Computed values

Ga5Al3As8 in Cm, at 8 GPa / DFT (r2SCAN) / calculated band gap 1.47 eV
InAlPAs in R3m, No. 160 / hybrid DFT (HSE06) / calculated band gap 1.41 eV
K2S3 (potassium sulfide) in Cmc2_1, No. 36, +0.8% uniaxial strain along [100] / MVS / calculated band gap 1.79 eV
Pb2CdSnTe4 (lead cadmium tin telluride) in P-1, No. 2 / DFT (LDA) / calculated band gap 0.00 eV
LaSH in P-6m2, at 6 GPa / DD-r2SCANH / calculated band gap 3.12 eV
C5N4 in R3c, No. 161, at 2 GPa / HLE17 / calculated band gap 6.19 eV
MgSbTe2Br in C2/m, No. 12 / GW (G0W0@r2SCAN) / calculated band gap 2.08 eV
Ti2ZnN in P63/mmc, +2% biaxial strain in the (0001) plane / DFT (LDA) / calculated band gap 0.00 eV
C2H4N4 in P21/c / DFT (LDA) / calculated band gap 4.63 eV
Sn2Si5C6Ge in R3m / DFT (PBEsol) / calculated band gap 0.00 eV
Sr2SnI6 (strontium tin iodide) in R-3m, No. 166 / optB88-vdW / calculated band gap 1.77 eV
RuGa2 intermetallic in P4/mmm, No. 123 / hybrid DFT (HSE06) / calculated band gap 0.00 eV; vs measured: RuGa2 (Fddd): optical gap = 0.85 eV (298 K)
Ta2Pd3Au4 in C2/m / DFT (PBEsol) / calculated band gap 0.00 eV
WMoO6 in P3m1, P3m1 order with 67% unlike pairs / hybrid DFT (HSE06) / calculated band gap 3.24 eV
HfCo6Ge6 (hafnium cobalt germanide) in P6/mmm, No. 191, -1.6% biaxial strain in the (10-10) plane / DFT (PBEsol) / calculated band gap 0.00 eV
AuCu4Ag2In2 in C2/m / hybrid DFT (HSE06) / calculated band gap 0.00 eV
V2CrIr2CuGa2 in P-4m2, on the lattice of Ti2CrIr2CuGa2 / DFT (r2SCAN) / calculated band gap 0.00 eV
SC16 GaAs / CAM-B3LYP / calculated band gap 2.06 eV; vs measured: GaAs (F-43m): band gap = 1.42 eV (300 K, bulk)
C9H5F3MoO3 in P1, No. 1, at 8 GPa / DD-r2SCANH / calculated band gap 5.50 eV
Fe4Se5 (iron selenide) in Cmcm, No. 63 / hybrid DFT (HSE06) (remark: not the ground state) / calculated band gap 0.00 eV
YCuGe (yttrium copper germanide) in P-6m2, No. 187 / hybrid DFT (HSE06) / calculated band gap 0.00 eV
Zn2MnWO6 (zinc manganese tungsten oxide) in P2_1/c, No. 14 / hybrid DFT (HSE06) / calculated band gap 1.56 eV
triclinic BiNbO4, +1% biaxial strain in the (010) plane / hybrid DFT (HSE06) / calculated band gap 3.93 eV; vs measured: BiNbO4 (P-1): optical gap = 3.36 eV (at an unstated temperature, by diffuse reflectance, on a polycrystal)
AuCl3 (gold chloride) in P2_1/c, No. 14, at 8 GPa / evGW0@PBEsol / calculated band gap 2.27 eV
Hf4GaGeB2 in P-6m2, No. 187 / hybrid DFT (HSE06) / calculated band gap 0.00 eV
Zr5C4O in Immm / hybrid DFT (HSE06) / calculated band gap 0.00 eV
CrCoPt2 intermetallic in P4/mmm, No. 123, +4.5% biaxial strain in the (001) plane, other dimensions held / MGGAC / calculated band gap 0.00 eV
Mg3La4Ge (magnesium lanthanum germanide) in P4/mmm, No. 123 / hybrid DFT (HSE06) / calculated band gap 0.00 eV
BaNiSe2O8 in R-3, No. 148 / PBE0 / calculated band gap 5.80 eV
Rb2PbTe2 in Ibam, +1.5% biaxial strain in the (001) plane / hybrid DFT (HSE06) / calculated band gap 1.91 eV
NiPtSe2 (nickel platinum selenide) in Pnnm, No. 58 / hybrid DFT (HSE06) / calculated band gap 0.00 eV
CO2 in Pnma, No. 62 / PBEsol+D3(BJ) / calculated band gap 6.62 eV